Simulation summary

| Compound | System | Theory | Lattice constant a [Å] | Lattice constant c [Å] | Density [g/cm³] | Mean distance to the nearest neighbour [Å] | Shortest distance from Cr to its first shell of neighbours [Å] | Longest distance from Cr to its first shell of neighbours [Å] | measured |
|---|---|---|---|---|---|---|---|---|---|
| alpha-Cr2O3 | -1% isotropic strain within the (0001) plane | DFT (PBEsol) | 4.805 | 13.90 | 5.449 | 1.935 | 1.935 | 1.998 | unstrained Cr2O3 (R-3c): a = 4.957, c = 13.592 Å (diffraction), density = 5.21 g/cm³ (specific gravity) |